## SbNiS3 (space group C2/m), at 4.5 GPa
rVV10 results
lattice constant a: 6.646 Å
lattice constant b: 10.56 Å
lattice constant c: 5.913 Å
density: 4.842 g/cm³
mean distance to the nearest neighbour: 2.360 Å
shortest distance from S to its first shell of neighbours: 2.306 Å

## Ge2As2Te5 (space group P-3m1), -0.75% uniaxial strain along [11-20]
rev-vdW-DF2 results
lattice constant a: 4.146 Å
lattice constant c: 16.73 Å
density: 6.247 g/cm³
mean distance to the nearest neighbour: 2.910 Å
shortest distance from As to its first shell of neighbours: 2.851 Å
longest distance from As to its first shell of neighbours: 3.027 Å
expt.: unstrained Ge2As2Te5 (trigonal, P-3m1): a = 4.084, c = 17.01 Å, density 6.3 g/cm³ (X-ray density)

## yttrium platinum bismuth (space group F-43m), -1% uniaxial strain along [111]
GGA-PBE results
lattice constant a: 6.737 Å
density: 10.71 g/cm³
mean distance to the nearest neighbour: 2.900 Å
shortest distance from Y to its first shell of neighbours: 2.900 Å
longest distance from Y to its first shell of neighbours: 2.923 Å
mean transverse strain: 0.306 %
expt.: unstrained YPtBi (half-Heusler (MgAgAs type), F-43m): a = 6.64 Å (single crystal, X-ray diffraction)

## BaAl2HfO6 (space group Imm2)
GGA-PBEsol results
lattice constant a: 5.468 Å
lattice constant b: 7.505 Å
lattice constant c: 5.309 Å
density: 7.101 g/cm³
mean distance to the nearest neighbour: 1.989 Å

## CuMnO2 (space group P-1), at 5 GPa
GGA-PBEsol results
lattice constant a: 2.814 Å
lattice constant b: 2.989 Å
lattice constant c: 5.857 Å
density: 5.844 g/cm³
mean distance to the nearest neighbour: 1.835 Å
shortest distance from O to its first shell of neighbours: 1.815 Å
expt.: CuMnO2 (crednerite, C2/m) at ambient pressure: density 5.46 g/cm³ (calculated from X-ray cell); CuMnO2 (triclinic distorted delafossite, C-1 setting, P-1): a = 5.575, b = 2.88, c = 5.893 Å (2 K, neutron powder diffraction, on the paper's own axes)

## Cd8SSe4Te3 (space group P3m1)
GGA-PBE results
lattice constant a: 4.473 Å
lattice constant c: 29.25 Å
density: 5.342 g/cm³
mean distance to the nearest neighbour: 2.707 Å

## K2OsCl4Br2 (space group Imm2)
GGA-PBEsol results
lattice constant a: 7.046 Å
lattice constant b: 9.784 Å
lattice constant c: 6.994 Å
density: 3.927 g/cm³
mean distance to the nearest neighbour: 2.615 Å
shortest distance from Os to its first shell of neighbours: 2.323 Å

## WMoSe4 (space group Pmmn)
PBE+D3(BJ) results
lattice constant a: 3.280 Å
lattice constant b: 12.76 Å
lattice constant c: 5.683 Å
density: 8.321 g/cm³
mean distance to the nearest neighbour: 2.531 Å
shortest distance from Mo to its first shell of neighbours: 2.530 Å

## Ti3Ni4 (space group R-3)
r²SCAN results
lattice constant a: 11.16 Å
lattice constant c: 5.010 Å
density: 6.976 g/cm³
mean distance to the nearest neighbour: 2.432 Å
shortest distance from Ti to its first shell of neighbours: 2.420 Å
longest distance from Ti to its first shell of neighbours: 2.904 Å
expt.: a = 11.177, c = 5.058 Å (293 K, diffraction)

## Ti2Rh3Co3 (space group P-4m2), +0.5% biaxial strain in the (001) plane
GGA-PBE results
lattice constant a: 3.737 Å
lattice constant c: 7.436 Å
density: 9.296 g/cm³
mean distance to the nearest neighbour: 2.602 Å
shortest distance from Ti to its first shell of neighbours: 2.588 Å
longest distance from Ti to its first shell of neighbours: 2.684 Å

## Ru3PtPdNi (space group Pmm2), +1% biaxial strain in the (001) plane
GGA-PBE results
lattice constant a: 2.719 Å
lattice constant b: 3.897 Å
lattice constant c: 7.954 Å
density: 13.07 g/cm³
mean distance to the nearest neighbour: 2.556 Å
shortest distance from Pd to its first shell of neighbours: 2.585 Å

## CuCo2O3 (space group P3m1), at 16 GPa
GGA-PBEsol results
lattice constant a: 3.072 Å
lattice constant c: 7.286 Å
density: 6.395 g/cm³
mean distance to the nearest neighbour: 1.844 Å
mean distance from the Cu site to its 4 nearest neighbours: 1.887 Å

## Ni4TiSiO8 (space group F-43m)
GGA-PBEsol results
lattice constant a: 8.147 Å
density: 5.389 g/cm³
mean distance to the nearest neighbour: 1.823 Å
shortest distance from O to its first shell of neighbours: 1.673 Å
longest distance from O to its first shell of neighbours: 2.000 Å

## In2SbBi (space group P4mm), -1.2% biaxial strain in the (110) plane
PBE+D3(BJ) results
lattice constant a: 4.880 Å
lattice constant c: 4.723 Å
density: 8.275 g/cm³
mean distance to the nearest neighbour: 3.074 Å
shortest distance from In to its first shell of neighbours: 3.060 Å
longest distance from In to its first shell of neighbours: 3.772 Å

## LuNbZr2H6 (space group Amm2), at 1.5 GPa
rVV10 results
lattice constant a: 5.880 Å
lattice constant b: 3.056 Å
lattice constant c: 11.96 Å
density: 7.056 g/cm³
mean distance to the nearest neighbour: 1.989 Å
mean distance from the Lu site to its 6 nearest neighbours: 2.142 Å

## Zn2CrAs2O9 (space group P1)
PBE+U results
lattice constant a: 8.109 Å
lattice constant b: 8.115 Å
lattice constant c: 8.140 Å

## Cd2SeTe (space group P-4m2), -1.6% biaxial strain in the (001) plane
GGA-PBEsol results
lattice constant a: 4.387 Å
lattice constant c: 6.409 Å
density: 5.808 g/cm³
mean distance to the nearest neighbour: 2.686 Å
shortest distance from Se to its first shell of neighbours: 2.654 Å
longest distance from Se to its first shell of neighbours: 2.654 Å

## Na2SrGeS4 (space group I-42m), +3% uniaxial strain along [001]
r²SCAN results
lattice constant a: 7.090 Å
lattice constant c: 7.734 Å
density: 2.857 g/cm³
mean distance to the nearest neighbour: 2.455 Å
shortest distance from Ge to its first shell of neighbours: 2.222 Å
longest distance from Ge to its first shell of neighbours: 2.222 Å
expt.: unstrained Na2SrGeS4 (trigonal, R3c): density 2.998 g/cm³ (calculated from X-ray cell)

## CsTlVO3 (space group Cmcm)
PBE+U results
lattice constant a: 5.884 Å
lattice constant b: 15.52 Å
lattice constant c: 5.494 Å

## KLaTiNbO6 (space group F-43m), +1.6% uniaxial strain along [111]
GGA-PBEsol results
lattice constant a: 7.912 Å
density: 5.564 g/cm³
mean distance to the nearest neighbour: 2.115 Å
shortest distance from O to its first shell of neighbours: 1.958 Å
longest distance from O to its first shell of neighbours: 1.999 Å
mean transverse strain: -0.438 %

## HfZrGe2O8 (space group I-4m2)
GGA-PBEsol results
lattice constant a: 6.678 Å
lattice constant c: 6.253 Å
density: 6.467 g/cm³
mean distance to the nearest neighbour: 1.811 Å

## Pt3S2Se4 (space group P3m1), +1.5% biaxial strain in the (0001) plane
PBE+D3(BJ) results
lattice constant a: 3.764 Å
lattice constant c: 13.96 Å
density: 9.358 g/cm³
mean distance to the nearest neighbour: 2.490 Å
shortest distance from Se to its first shell of neighbours: 2.513 Å
longest distance from Se to its first shell of neighbours: 2.524 Å

## BaCd2V2O8 (space group R-3)
PBE+U results
lattice constant a: 5.470 Å
lattice constant c: 22.13 Å

## Sr2HfTiO6 (space group I4/m)
GGA-PBEsol results
lattice constant a: 5.599 Å
lattice constant c: 8.050 Å
density: 6.549 g/cm³
mean distance to the nearest neighbour: 2.095 Å